Compound & Symmetry & Theory & ΔH$_{f}$ [eV per atom] & experiment \\
\hline
Cl$_{3}$LiRa & No. 140 & DFT-r2SCAN & -2.55 & - \\
bismuth sulfoiodide (BiSI) & No. 156 & HSE06+D3 & -0.42 & BiSI (Pnma): formation enthalpy -120 kJ/mol (at 298 K, by electromotive force measurements) \\
PtB & P-3m1 & DFT-r2SCAN & 0.27 & - \\
Br$_{3}$ClF$_{2}$Rb$_{2}$ & No. 107 & DFT-r2SCAN & -1.50 & - \\
Br$_{2}$NbSe$_{2}$ & No. 2 & vdW-DF-cx & -0.78 & - \\
Sr3Ag2Ge2Te & P63/mmc & DFT-r2SCAN & -0.84 & - \\
ScAuAl & P-62m & DFT-r2SCAN & -0.82 & - \\
α-quartz silica & No. 154 & DFT-r2SCAN & -3.02 & formation enthalpy -910.94 kJ/mol (alpha, 298 K) \\
BaIn$_{3}$Sn & No. 107 & DFT-PBEsol & -0.39 & - \\
ordered Cs$_{0.5}$K$_{0.5}$LaO$_{2}$ & No. 6 & DFT-r2SCAN & -2.78 & - \\
CaP$_{2}$Sn$_{2}$ & No. 166 & r2SCAN+rVV10 & -0.61 & - \\
CsRb2SiF7 & P4/mbm & DFT-r2SCAN & -3.33 & - \\